Calculated properties

Zr2Ta2Os7Ga3 (space group R-3m) by r²SCAN → volume 15.5 Å³/atom
VOF (space group P21/c) by r²SCAN → volume 10.1 Å³/atom
FeCo4Al3 (space group Im-3m) by PBE → volume 11.6 Å³/atom
La2Y3Sb3As (space group P63/mcm) by r²SCAN → volume 28.6 Å³/atom
mcbirneyite (Cu3V2O8) by r²SCAN+U → volume 11.9 Å³/atom; vs experiment: volume = 11.98 Å³/atom (diffraction)
Na2B2S5 (space group Cmcm) by PBE → volume 26.4 Å³/atom; vs experiment: Na2B2S5 (Pnma): volume = 21.45 Å³/atom (diffraction)
Fe2NiBe4Si2 (space group Fddd) by r²SCAN → volume 9.3 Å³/atom
VIr5P (space group P4/mmm) by r²SCAN → volume 14.1 Å³/atom
TiRuAs (space group P-62m) by r²SCAN+rVV10 → volume 14.8 Å³/atom
Hf2SnO6 (space group P42/mnm) by r²SCAN → volume 12.4 Å³/atom
CoVI5 (space group P-1) by r²SCAN+U+rVV10 → volume 33.5 Å³/atom
LuPd3 (space group Pm-3m) by r²SCAN → volume 16.6 Å³/atom; vs experiment: volume = 16.35 Å³/atom (diffraction)
LiIr2Sb (space group Fm-3m) by r²SCAN → volume 14.6 Å³/atom
Cs2O (space group Pn-3m) by PBE → volume 45.8 Å³/atom; vs experiment: Cs2O (R-3m): volume = 33.10 Å³/atom (diffraction)
La3Co2Sn7 (space group Cmmm) by r²SCAN → volume 24.7 Å³/atom; vs experiment: volume = 24.28 Å³/atom (diffraction)
Mg2CoMn3O8 (space group C2/m) by r²SCAN → volume 10.5 Å³/atom